Calculated properties

crystal	symmetry	system	theory	remark	result	experiment
ordered Si<sub>0.5</sub>Ge<sub>0.25</sub>Sn<sub>0.25</sub>	R3m, no. 160	+1% uniaxial strain parallel to [0001]	DFT (PBEsol)	-	average DOS within approximately ±0.2 eV of the Fermi level 0.067 states/eV per atom	-
ordered Ga<sub>0.5</sub>Al<sub>1.5</sub>O<sub>3</sub>	R-3, no. 148	ordered R-3 structure with 50% unlike-atom pairs	HSE06@PBE	-	calculated E<sub>gap</sub> 6.37 eV	Ga0.5Al1.5O3 (alloy, R-3c): band gap 7.88 eV (film, XPS energy-loss onset)
SrFe2P4O14	P-1	spins alternating (001) planes	SCAN	-	maximum site-projected spin moment 4.214 Bohr magnetons	-
KYHf<sub>2</sub>O<sub>6</sub>	Amm2, no. 38	-	DFT (PBE)	-	average electron effective mass 1.20 m_e	-
SbAlO<sub>3</sub>	P4mm, no. 99	under 2 GPa pressure	rSCAN	-	hole effective mass m<sub>h</sub>* harmonically averaged over directions 0.435 m_e	-
tetragonal HfO<sub>2</sub>	-	-	r2SCAN meta-GGA	doubtful: it includes the strain energy of another functional's geometry	E − E<sub>fluorite</sub> -30.81 meV/atom	-
MgZn<sub>2</sub>In<sub>2</sub>O<sub>6</sub>	R3m, no. 160	+2.4% (0001) biaxial strain	DFT (PBEsol)	-	average in-plane normal stress (+ tensile, − compressive) 5.967 GPa	-
ordered MnSe<sub>0.5</sub>Te<sub>0.5</sub>	R3m, no. 160	ferromagnetically ordered	HSEsol	-	magnetization M 2.50 μ_B/atom	-
TaPtS<sub>4</sub>	P2/m, no. 10	-	r2SCAN meta-GGA	-	average DOS within approximately ±0.2 eV of the Fermi level 0.570 states/eV per atom	-
Rb<sub>2</sub>FBr	P4/mbm, no. 127	+1% uniaxial strain parallel to [100]	PBE+D3(BJ)	doubtful	hole effective mass m<sub>h</sub>* harmonically averaged over directions 1.127 m_e	-
Fe<sub>5</sub>Co<sub>3</sub>B<sub>4</sub>	Cm, no. 8	-2.4% (010) biaxial strain	DFT-LDA	-	average volume per atom 8.1 A^3/atom	-
anti-Ruddlesden–Popper Ba<sub>4</sub>As<sub>2</sub>O	I4/mmm, no. 139	+1.6% (100) biaxial strain	PBEsol+D3	-	hole effective mass m<sub>h</sub>* harmonically averaged over directions 0.269 m_e; ΔE vs. the undeformed cell 5.078 meV/atom; average in-plane normal stress (+ tensile, − compressive) 1.533 GPa	-